compound; symmetry; system; theory; theoretical bandgap [eV]; expt.
La6SbBi5; C2/m; (010) surface, 13.9 Å film; DFT (r2SCAN); 0.0; -
NbGaF6; -; (001) film, about 13 Å thick (on the ordered crystal's own axes), with Cl for the outermost F; DFT (r2SCAN); 3.1; -
As1 Cd2 Ge1 P3 Sn1; P1; -; GAM; 0.5; -
zirconium(IV) sulfide; -; (001) film, thickness ≈ 13 Å, Se substituted for the outermost S; DFT (PBEsol); 0.0; -
Cu2 In2 S1 Se5 Sr2; Cm; -; hybrid DFT (HSE06); 1.0; -
Al4 Ba1 Ga2; Cmmm; (110) slab, film thickness 8.6 Å; r2SCAN+D3(BJ); 0.0; -
Mn1 Sb2 Sc3 Zr3; P-62m; -; PBEsol+DMFT; 0.0; -
Mo1 N2 W1 Zr1; Cc; (010) slab, film thickness 5.2 Å; PBEsol+DMFT; 0.0; -
CV2; Pbcn; (110) surface, 3.5 Å film; DFT (r2SCAN); 0.0; bulk VC0.5 (alloy, orthorhombic, Pbcn): band gap = 0 eV (a metal, no gap)
Ge1 Ni4 S8 Sn1; F-43m; -; hybrid DFT (HSE06); 0.0; -
Mg3 Se3 Te1 Zn1; Pm; -; DFT (PBEsol); 1.9; -
strontium disulfide; C2/c; (010) slab, film thickness 4.5 Å; hybrid DFT (HSE06); 2.7; SrS2 (C2/c): band gap = 2.47 eV (nanostructure, diffuse reflectance)